Calculated properties

compound, symmetry, case, measured, method, V/N [A^3/atom]
cubic Mg2AuAg, Fm-3m, starting from the Fm-3m structure, -, OFR2, 17
orthorhombic SrAu2CuGe, Imm2, -, -, DFT-r2SCAN, 21
β-HgS, F-43m, -, volume 25.05 Å³/atom (diffraction), DFT-r2SCAN, 26
rhombohedral SnHfO3, R3m, -1.5% isotropic strain within the (0001) plane, -, DFT-PBEsol, 14